rev-vdW-DF2 gives La₃InTe₆ (R3m, No. 160) a V/N of 37.1 Å³/atom.

r²SCAN predicts that Hf4TiAl3 (Fmmm) has a maximum distance from Ti to its first-shell neighbors of 3.078 Å.

PBEsol predicts that FeCoB₂ (Pmc2₁, No. 26) has a ΔEf of -0.45 eV per atom.

HSE06 gives YCu₂GeP (I4mm, No. 107) a calculated band gap of 0.00 eV.

r²SCAN gives CaHfN₂ (R-3m, No. 166) (R-3m order) a calculated band gap of 0.91 eV.

HSE06 gives Cd₂GeSe₄ (I-42m, No. 121) a calculated direct band gap of 2.378 eV.

HISS predicts that A15 triniobium aluminide (Pm-3n, No. 223) (at 4.5 GPa) has a mean density of states in a window of roughly ±0.2 eV centred on EF of 1.203 states/eV per atom.

PBEsol predicts that B2 lead monotelluride (at 1.5 GPa) has a V/N of 29.0 Å³/atom. In the lab, PbTe (Fm-3m) at ambient pressure shows a volume of 29.18 Å³/atom (diffraction).